Computed values

* strontium aluminum niobate (No. 123), (100) plane strained biaxially by -2%: rSCAN (remark: doubtful) hole mass (harmonic mean over directions) 1.264 m_e
* PdNiNa4As4 (No. 12): PET-OMat-S (machine-learned potential) (remark: without LO-TO splitting) top optical phonon 315 cm-1
* YScIn2N4 (Pm), +1.5% biaxial strain in the (001) plane: PET-OMAD-S (machine-learned potential) volume 12.9 Å³/atom
* Zn4GeSi3N8 (No. 81), (110) plane strained biaxially by -0.8%: LDA energy relative to the unstrained cell 1.940 meV/atom, mean in-plane stress, positive in tension -3.649 GPa
* titanium nitride (No. 194): LDA density 5.471 g/cm³, mean distance to the nearest neighbour 2.104 Å, lattice constant a 2.883 Å, lattice constant c 10.44 Å, mean distance from the Ti site to its 6 nearest neighbours 2.115 Å; vs observed: TiN (face-centred cubic, Fm-3m): density 5.43 g/cm³
* ZrHf2Cr3N6 (No. 38), shear strain of +4.5% between the [010] and [100] directions: PET-OMat-S (machine-learned potential) energy relative to the unstrained cell 7.498 meV/atom, shear stress 5.091 GPa
* CdZnSe2 (Cm): PBEsol volume 25.2 Å³/atom
* AlBN2 (No. 187): PBE+D3(BJ) (remark: doubtful) lattice constant c 7.374 Å
* Ga3Al3P4As2 (Pmm2): HSE06@PBE calculated smallest direct gap 2.202 eV
* Hf3Sr4O10 (No. 139): PBE hole mass (harmonic mean over directions) 1.380 m_e
* NbBiCa2O6 (No. 123): PBEsol (remark: doubtful: it includes the strain energy of another functional's geometry) energy of formation -2.19 eV/atom
* MnP-type platinum silicide, (001) plane strained biaxially by +3%: PBE volume 15.9 Å³/atom; vs observed: unstrained PtSi (Pnma): volume 14.79 Å³/atom (diffraction)
* MoWSe6 (No. 123): revPBE (remark: doubtful) density of states within about 0.2 eV of the Fermi level 0.761 states/eV per atom
* hexagonal zinc telluride (No. 186): PBE volume 29.5 Å³/atom; vs observed: volume 27.59 Å³/atom (diffraction)
* Mo6TaTi (No. 123), ε_[100] = +2%, uniaxial: PBE density of states within about 0.2 eV of the Fermi level 0.590 states/eV per atom, energy relative to the unstrained cell 4.145 meV/atom, uniaxial stress, positive in tension 4.333 GPa
* VMoSe4 (No. 187): rev-vdW-DF2 density of states within about 0.2 eV of the Fermi level 0.306 states/eV per atom, spin polarisation near the Fermi level -28.35 %, largest spin moment on one atom 0.792 μB